When In<sub>2</sub>Ni<sub>3</sub>Se<sub>2</sub> (R-3m) (-2.25% biaxial strain in the (11-20) plane) is calculated with PET-OMAD-S (machine-learned potential), the E<sub>strained</sub> − E<sub>unstrained</sub> is 7.535 meV atom⁻¹ and the mean in-plane normal stress in the tension-positive convention is -3.355 GPa.
When LiO2Cl (Cmcm) (at 2 GPa) is calculated with evGW0@r2SCAN, the calculated E<sub>g</sub>^dir is 7.558 eV.
We ran GGA-PBEsol on CuGaOS (R-3m) and found that its enthalpy of formation is -0.77 eV atom⁻¹.
We ran OFR2 on ZrClBr<sub>2</sub> (Ama2) (remark: doubtful: it includes the strain energy of another functional's geometry) and found that its enthalpy of formation is -1.76 eV atom⁻¹.
We ran r²SCAN on B19 PtMo (+1% uniaxial strain along [001]) and found that its lattice parameter a is 4.465 Å, its b-axis lattice constant is 2.722 Å, its lattice parameter c is 5.004 Å, its theoretical density is 15.89 g cm⁻³, its mean nearest-neighbour (NN) spacing is 2.722 Å and its shortest Mo nearest-neighbour distance is 2.722 Å. As measured, PtMo (Pmma) has a = 4.475, b = 2.729, c = 4.914 Å (on the paper's own axes). As measured, unstrained PtMo (phase not stated) has a density of 15.7 g/cm³ (approximate).
When InCuNi (Imma) (on the lattice of NiAuIn) is calculated with GGA-PBEsol, the magnetization M is 0.00 μ_B/atom.
We ran GGA-PBEsol on ordered Sc<sub>0.4</sub>Ga<sub>0.6</sub>N (Imm2) and found that its volume is 12.5 A^3/atom.
When ordered Cs<sub>0.5</sub>Na<sub>0.5</sub>ZnP (P-3m1) is calculated with GGA-PBEsol (remark: without LO-TO splitting), the highest phonon wavenumber at q = 0 (without LO–TO splitting) is 331 cm-1.
We ran TM on Pt<sub>3</sub>Ta (Pm-3m) and found that its enthalpy of formation is -0.52 eV atom⁻¹.
When Li<sub>6</sub>NI<sub>3</sub> (P-3m1) is calculated with MACE-MPA-0 (machine-learned potential), the K<sub>0</sub> is 27 GPa.
When BaSrPdZn (R3m) is calculated with LDA, the electronic density of states near the Fermi level (within about 0.2 eV) is 0.696 states/eV per atom.
When WNbSe<sub>2</sub>Te<sub>2</sub> (P3m1) is calculated with r2SCAN+rVV10, the electronic density of states near the Fermi level (within about 0.2 eV) is 0.521 states/eV per atom.